RaLa₂Br₈ (space group C2/m)
functional: r²SCAN+SOC
energy separation of the spin-split valence bands: 0.00 meV
valence-band spin-splitting coefficient α: 0.00 eV Å
spin splitting ΔCB: 0.00 meV
coefficient α of the linear-in-k spin splitting in the conduction band: 0.00 eV Å

YPd₇P₂ (space group I4/mmm)
functional: r2SCAN
L* (CIELAB colour): 78
a*: -1
CIE b*: 4
CIELAB chroma C*: 4

NaUO₃ (space group R3c)
functional: HSE06
magnitude of the largest U magnetic moment within atomic spheres: 0.90 μ_B
observed: NaUO3 (Pnma): ordered moment 0.2 μB (for U, roughly, at a low temperature, by neutron diffraction, on a powder)

Bi2Se3 (space group P21/m)
functional: r²SCAN shifted to the HSE06 gap+SOC
RI at 589 nm (along b): 4.62
refractive index along the c axis at 589 nm: 4.91
refractive index at 589 nm for light polarized along a: 4.87

TiNi₄Ir (space group C2/m)
functional: r2SCAN
average Bader volume of Ti: 8.8 Å^3
average Bader volume of Ni: 11.2 Å^3
average Bader volume of Ir: 17.0 Å^3

Mg₃Au₂Bi (space group P4/mmm)
functional: r2SCAN
Re(ε) at 633 nm: -23
imaginary permittivity ε″ at 633 nm: 14

YbCuPb (space group P63/mmc)
functional: r2SCAN
remark: metallic, and in good metals electrons carry most of the heat
B/G: 1.84
P-wave velocity VP: 3.04 km s⁻¹
transverse acoustic velocity: 1.70 km s⁻¹
Debye-averaged speed of sound: 1.90 km s⁻¹
θ_Debye: 200 K
minimum lattice thermal conductivity: 0.45 W/mK

ordered Zr₂.₅Ti₂.₅Sn₃ (space group Amm2)
functional: r2SCAN
average Bader volume of Zr: 18.8 Å^3
average Bader volume of Ti: 13.0 Å^3
average Bader volume of Sn: 28.6 Å^3

MnCo₅ (space group Cmmm)
functional: r2SCAN
3d-projected local density of states at the Fermi level per eV per manganese atom: 0.40
3d-projected local density of states at the Fermi level per eV per cobalt atom: 0.60

Zr₂Ni₂Rh₄B (space group I4/mmm)
functional: r2SCAN
zz component of the Zr electric-field-gradient tensor in its principal axis system: -1.37 ×10²¹ V/m²
EFG asymmetry (Zr): 0.00
absolute value of the nuclear quadrupole coupling constant of zirconium: 5.81 MHz
highest Zr NQR frequency: 1.74 MHz
zz component of the Ni electric-field-gradient tensor in its principal axis system: 0.59 ×10²¹ V/m²
EFG asymmetry (Ni): 0.00

LaYInSn (space group Amm2)
functional: r2SCAN
C44: 28.8 GPa
C55: 23.1 GPa
C66: 60.6 GPa

WMoPt3 (space group C2/m)
functional: r2SCAN
minimum molybdenum–platinum bond distance d_min: 2.69 angstrom
shortest Pt–Pt bond length: 2.70 angstrom
minimum tungsten–platinum bond distance d_min: 2.74 angstrom

C₄H₇N₃O₃ (space group P2₁/c)
functional: r²SCAN+rVV10
electron occupation of the 2p subshell per carbon atom: 2.8
occupied C 2p band centre relative to the VBM: -5.15 eV
electron occupation of the 1s subshell per hydrogen atom: 0.6
occupied H 1s band centre relative to the VBM: -6.26 eV
electron occupation of the 2p subshell per oxygen atom: 4.5
occupied O 2p band centre relative to the VBM: -2.83 eV

RhPd₅Zn₆ (space group Cmmm)
functional: r2SCAN
C11: 255 GPa
C12: 91.4 GPa
C13: 160 GPa
C22: 254 GPa
C23: 161 GPa
C33: 169 GPa

Ba₅ZnIn₄ (space group P4/mmm)
functional: r2SCAN
electron occupation of the 5p subshell per indium atom: 2.6
EF-referenced center of mass of the occupied In 5p partial DOS: -0.97 eV

Y₂Ti₃Ge₄ (space group P2₁/c)
functional: r2SCAN
computed band-gap energy: 0.00 eV

CePt₃B (space group P4mm)
functional: r2SCAN
unscreened Drude ħω_p: 3.12 eV
minimum unscreened plasma energy over polarizations: 2.84 eV
lowest plasmon frequency: 13.85 eV
percentage of solar radiation absorbed by an opaque slab: 43 %
visible light transmittance of a 10 nm film: 18 %
spectral width of the indefinite-permittivity range: 0.00 eV

Zr2Pd2Au (space group Cmcm)
functional: r2SCAN
electron occupation of the 4d subshell per zirconium atom: 3.0
EF-referenced center of mass of the occupied Zr 4d partial DOS: -2.58 eV
electron occupation of the 4d subshell per palladium atom: 9.2
EF-referenced center of mass of the occupied Pd 4d partial DOS: -3.57 eV
electron occupation of the 5d subshell per gold atom: 9.5
EF-referenced center of mass of the occupied Au 5d partial DOS: -5.26 eV

SrRu₂Al₉ (space group P6/mmm)
functional: r2SCAN
electron occupation of the 4d subshell per ruthenium atom: 7.8
EF-referenced center of mass of the occupied Ru 4d partial DOS: -2.73 eV
electron occupation of the 3p subshell per aluminum atom: 2.1
EF-referenced center of mass of the occupied Al 3p partial DOS: -3.12 eV

Ce₄AsS₃ (space group I4/mmm)
functional: HSE06
computed band-gap energy: 0.00 eV

Hg₃Te₂Br₂ (space group I2₁3)
functional: r²SCAN+rVV10
minimum mercury–tellurium bond distance d_min: 2.70 angstrom
minimum mercury–bromine bond distance d_min: 3.07 angstrom

Ag₃GaAl₂ (space group Pmmn)
functional: r2SCAN
modulus of rigidity (G): 39.6 GPa
Young's modulus of elasticity: 105 GPa
transverse contraction ratio: 0.32
volumetric mass density: 7.50 g/cm3
K: 97.0 GPa
universal anisotropy index A^U: 0.17

ordered AgGa₁.₅Al₀.₅ (space group C2/m)
functional: r2SCAN
computed band-gap energy: 0.00 eV

Cu₇AlSe₈ (space group C2)
functional: r2SCAN
3d-projected local density of states at the Fermi level per eV per copper atom: 0.56
3p-projected local density of states at the Fermi level per eV per aluminum atom: 0.062
4p-projected local density of states at the Fermi level per eV per selenium atom: 0.81

Ag2ZnSiO4 (space group Pc)
functional: r2SCAN
mean atoms-in-molecules (AIM) charge on Ag: 0.64 e
mean atoms-in-molecules (AIM) charge on Zn: 1.35 e
mean atoms-in-molecules (AIM) charge on Si: 3.30 e
mean atoms-in-molecules (AIM) charge on O: -1.48 e

AgMgGaSe₃ (space group Cm)
functional: r²SCAN+rVV10
modulus of rigidity (G): 15.2 GPa
Young's modulus of elasticity: 41.8 GPa
transverse contraction ratio: 0.38
volumetric mass density: 4.84 g/cm3
K: 55.5 GPa
universal anisotropy index A^U: 1.8

K₂RhH₂F₈ (space group P2₁/c)
functional: r2SCAN
distance to the convex hull: 0.0 meV/atom
atomization energy per atom: 3.68 eV/atom
volumetric mass density: 3.06 g/cm3

PdAg₂Au (space group P4/mmm)
functional: r2SCAN
L* (CIELAB colour): 81
a*: 4
CIE b*: 11
CIELAB chroma C*: 11

AgAu6 (space group R-3)
functional: r2SCAN
Drude plasma frequency: 8.28 eV
Fermi-surface rms average of vF: 13.0 ×10⁵ m/s
interconnect figure of merit ρλ: 9.69 ×10⁻¹⁶ Ω m²
lowest free-carrier plasma energy: 7.97 eV
largest intraband plasma frequency: 8.85 eV
product of resistivity and electron mean free path along the most favourable axis: 8.24 ×10⁻¹⁶ Ω m²

LaAmBr₄ (space group C2/c)
functional: r²SCAN+rVV10
formation energy: -2.09 eV/atom

Li₃YU₂Te₆ (space group C2/m)
functional: r²SCAN+rVV10 shifted to the HSE06 gap
refractive index extrapolated to infinite wavelength: 3.04
high-frequency relative permittivity: 9.24
real part of the complex refractive index at 589 nm: 2.55
double refraction at long wavelengths: 0.564
double refraction for 589 nm light: 0.548
energy at which direct absorption first reaches 1 per micrometre: 1.00 eV

CaBiO₂Cl (space group P2₁/m)
functional: r²SCAN+SOC
energy separation of the spin-split valence bands: 0.00 meV
valence-band spin-splitting coefficient α: 0.00 eV Å
spin splitting ΔCB: 0.00 meV
coefficient α of the linear-in-k spin splitting in the conduction band: 0.00 eV Å